GLLB-SC gives MgCaCl4 (P2/m) an electron band mass of 0.53 m_0.

PBE+D3 predicts that Bi2O2Se (R-3m) (remark: doubtful) has an electron band mass of 0.31 m_0. In the lab, Bi2O2Se (tetragonal anti-ThCr2Si2 type, I4/mmm) shows an electron mass of 0.17 m_e (single crystal, in the basal plane, Shubnikov-de Haas).

PBEsol predicts that a two-dimensional (2D) nanosheet of AsSbSTe2 has an electron band mass of 0.09 m_0.

LDA gives BeCd4Zn3Te8 (Pm) (+2% biaxial strain in the (100) plane) an electron band mass of 0.08 m_0.

MS2 gives lanthanum tantalate (P-4m2) an electron band mass of 0.84 m_0.

PBE gives W2MoO9 (Cmmm) (+2% biaxial strain in the (010) plane, other dimensions held) (remark: doubtful: the gap is so narrow that the bands may be inverted) an electron band mass of 0.23 m_0.

BLYP predicts that cubic silver niobate (remark: doubtful: the differences between the cells may be largely numerical noise or rounding) has an electron band mass of 0.39 m_0.

PBE gives Zn2HfSnO6 (R3) (-0.8% biaxial strain in the (11-20) plane) an electron band mass of 0.29 m_0.

vdW-DF gives Cs4RhCuC4 (P-3m1) an electron band mass of 0.51 m_0.

rSCAN gives SnTeO4 (Cmmm) an electron band mass of 0.43 m_0.

PBEsol gives LaBiIn2O6 (P-3m1) an electron band mass of 0.58 m_0.

PBE predicts that Cd2AlNbS6 (R3) (+1.5% biaxial strain in the (11-20) plane) has an electron band mass of 0.34 m_0.

GFN1-xTB (tight binding) gives SiGe (Imm2) (+0.8% uniaxial strain along [100]) (remark: doubtful: the gap is so narrow that the bands may be inverted) an electron band mass of 0.34 m_0.

rev-vdW-DF2 gives orthorhombic silicon diselenide (Ibam) (+0.75% biaxial strain in the (001) plane) an electron band mass of 0.60 m_0.

r²SCAN gives Ge3Si3N8 (P31c) (+3% biaxial strain in the (0001) plane) an electron band mass of 0.34 m_0.

PBEsol predicts that InAlS3 (R3c) has an electron band mass of 0.14 m_0.